PdC6N4H8Cl2 (P-1): calculated and measured properties

Volume. Measurements give 11.53 Å³/atom (100 K, diffraction). Calculations give 10.89 Å³/atom with r2SCAN+rVV10.